Calculated properties

Li6CSe [No. 187], at 6 GPa / GGA-PBE / D(E) averaged from about 0.2 eV below to about 0.2 eV above E_F: 0.105 states/eV per atom
MnSnSe3 [No. 146], -2% uniaxial strain along [0001] / GGA-PBE / lattice constant a: 6.802 angstrom / cell length c: 18.34 angstrom / theoretical density: 5.568 g/cc / mean nearest-neighbour distance: 2.586 angstrom / minimum distance from Sn to its nearest neighbors: 2.792 angstrom / distance from Sn to its farthest first-shell neighbor: 2.886 angstrom
Cu3GeO4 [No. 8], at 3 GPa / rev-vdW-DF2 / D(E) averaged from about 0.2 eV below to about 0.2 eV above E_F: 0.536 states/eV per atom
LaYIn2O6 [P3m1], at 3 GPa / HSE06@PBE / calculated minimum direct energy gap: 3.015 eV
TiVO4 [No. 14], -1% biaxial strain in the (001) plane / TPSS / magnetic moment per atom: 0.2 μB/atom
Cs4SnTeS3 [No. 44], Cm order with 33% unlike pairs / PW91 (remark: doubtful: it includes the strain energy of another functional's geometry) / energy per atom referenced to the R3m atomic arrangement: -3.468 meV per atom
CrN [No. 139], -2.4% uniaxial strain along [110], other dimensions held / GGA-PBE / D(E) averaged from about 0.4 eV below to about 0.4 eV above E_F: 0.538 states/eV per atom / largest local spin magnetic moment μ_spin: 2.291 μ_B / ΔE vs. the undeformed cell: 10.12 meV per atom / uniaxial stress (+ tensile, − compressive): -15.05 GPa [observed: unstrained CrN (phase not stated): ordered moment 2.4 μB (for Cr, 77 K)]
PbSnO3 [No. 38], +2.25% biaxial strain in the (010) plane, other dimensions held / GGA-PBE / ΔE vs. the undeformed cell: 11.06 meV per atom / mean in-plane normal stress in the tension-positive convention: 5.417 GPa
NiPt [No. 166] / GGA-PBE / magnetic moment per atom: 0.5 μB/atom [observed: NiPt (disordered, Fm-3m): saturation moment per atom 0.25 μB (disordered, vibrating sample magnetometer)]
InGa2BN4 [No. 156] / r²SCAN (remark: doubtful) / average high-frequency dielectric constant: 6.024
ZrHf2O6 [No. 21] / GGA-PBEsol / conduction-band effective mass: 0.63 m_0
PbGeSi4N8 [R3m] / GFN1-xTB (tight binding) / conduction-band effective mass: 0.52 m_0
ThSbTe [P4/nmm] / SevenNet-0 (machine-learned potential) / enthalpy of formation: -1.1 eV/atom
MgO [No. 136], +2% uniaxial strain along [001] / GGA-PBE / volume per atom: 13 Å^3/atom [observed: unstrained MgO (Fm-3m): volume 9.34 Å³/atom (diffraction)]
Mg2CrB6 [No. 191] / GGA-PBEsol / enthalpy of formation: -0.2 eV/atom
CaPbTi2O6 [No. 123] / HSE / calculated band gap: 2.7 eV
ordered Zn0.5Hg0.5S [No. 156] / Stillinger-Weber (force field) / volume per atom: 22 Å^3/atom
NiAsSe [P213], at 4 GPa / rSCAN / calculated band gap: 0.0 eV
ordered Hf0.25Zr0.25Ti0.5O2 [No. 89] / GGA-PBE (remark: doubtful: it includes the strain energy of another functional's geometry) / enthalpy of formation: -3.2 eV/atom
HgS [No. 186] / WC / volume per atom: 26 Å^3/atom [observed: HgS (F-43m): volume 25.05 Å³/atom (diffraction)]
ordered TiTe0.25S0.75 [No. 187] / GGA-PBE / enthalpy of formation: -1.2 eV/atom
ordered Sn0.25Si0.25Ge0.5O2 [No. 2], -0.5% biaxial strain in the (001) plane / rigid-ion Morse (force field) / ΔE vs. the undeformed cell: 0.755 meV per atom / mean in-plane normal stress in the tension-positive convention: -2.505 GPa
InBP2 [No. 160], -2.4% biaxial strain in the (0001) plane / GGA-PBE / volume per atom: 18 Å^3/atom
Sr2CaO3 [P-3m1], +1.2% biaxial strain in the (0001) plane / HSEsol / calculated minimum direct energy gap: 4.991 eV